r²SCAN+rVV10 gives KMo35Sb14P28 in P-6 a V/N of 19 Å3/atom. r2SCAN predicts that Ti$_2$BiO in I4/mmm, #139 has a V/N of 20 Å3/atom. r2SCAN predicts that TiW2Au in P4/nmm has a V/N of 16 Å3/atom. HSE06+D3 predicts that YBiO$_4$ in P4/nbm, #125 has a V/N of 13 Å3/atom. r2SCAN predicts that CoNb$_{11}$As$_4$Te$_{12}$ in Pm, #6 has a V/N of 24 Å3/atom. HSEsol predicts that Mg$_3$Cu$_4$CdP$_4$ in Pm, #6 has a V/N of 15 Å3/atom. r²SCAN+rVV10 predicts that AuAlF$_8$ in P2$_1$, #4 has a V/N of 12 Å3/atom. r2SCAN gives ErCuGe in P6$_3$mc, #186 a V/N of 18 Å3/atom. HSEsol predicts that Mg3MoO6 in R-3 has a V/N of 11 Å3/atom. r2SCAN gives BZT (Ba$_3$ZnTa$_2$O$_9$) a V/N of 14 Å3/atom. r²SCAN+rVV10 gives natroxalate (Na$_2$C$_2$O$_4$) a V/N of 11 Å3/atom. Experimentally, it has a volume of 11.71 Å³/atom (140 K, diffraction). r2SCAN gives LiPd$_3$ in Pm$\bar{3}$m, #221 a V/N of 14 Å3/atom. r2SCAN gives Nb$_6$AsS$_7$ in P$\bar{6}$, #174 a V/N of 20 Å3/atom. r2SCAN gives Sc9B6N4H4 in P3m1 a V/N of 10 Å3/atom. r²SCAN+rVV10 gives KBi$_2$ in Fd$\bar{3}$m, #227 a V/N of 35 Å3/atom. r²SCAN+rVV10 gives Li$_3$SbS$_4$ in Pmn2$_1$, #31 a V/N of 22 Å3/atom. r²SCAN+rVV10 predicts that BaCN$_2$ in R$\bar{3}$m, #166 has a V/N of 20 Å3/atom. B3LYP predicts that LiCu$_{15}$InB$_{15}$S$_{32}$ in P1, #1 has a V/N of 15 Å3/atom. r2SCAN predicts that Ir$_3$Te$_2$Se$_6$ in R$\bar{3}$, #148 has a V/N of 22 Å3/atom. r²SCAN+rVV10 predicts that Ca$_3$La$_2$Ni$_7$ in P$\bar{3}$m1, #164 has a V/N of 17 Å3/atom. r²SCAN+rVV10 predicts that LaBiOS$_2$ in P4/nmm, #129 has a V/N of 23 Å3/atom. HSE06+D3 gives AuBr in P3$_2$21, #154 a V/N of 28 Å3/atom. Experiment gives AuBr (I41/amd) a volume of 27.85 Å³/atom (diffraction). vdW-DF-cx predicts that LuTe$_2$ in P$\bar{3}$m1, #164 has a V/N of 31 Å3/atom. r2SCAN gives ScAu2Ga in Cmcm a V/N of 18 Å3/atom. r2SCAN predicts that YNi$_2$Si$_2$ in I4/mmm, #139 has a V/N of 15 Å3/atom. Experimentally, YNi2Si2 (I4/mmm) has a volume of 14.97 Å³/atom (diffraction). r²SCAN+rVV10 gives Na$_3$Al$_3$Sb$_4$ in I$\bar{4}$3d, #220 a V/N of 25 Å3/atom. r2SCAN gives ScZr2N in P-3m1 a V/N of 18 Å3/atom. r2SCAN predicts that CaCdZnAs$_2$ in P3m1, #156 has a V/N of 23 Å3/atom. r²SCAN+rVV10 gives Cs$_2$Hf$_2$O$_5$ in C2/m, #12 a V/N of 20 Å3/atom. r2SCAN gives Zr$_3$AlC$_2$ MAX phase a V/N of 16 Å3/atom. r2SCAN predicts that RbZn$_3$GaS$_5$ in C2/c, #15 has a V/N of 22 Å3/atom. r²SCAN+rVV10 predicts that KGaSb$_2$ in P4$_2$/mnm, #136 has a V/N of 33 Å3/atom. In experiments on KGaSb2 (Cmce), the volume is 31.97 Å³/atom (diffraction).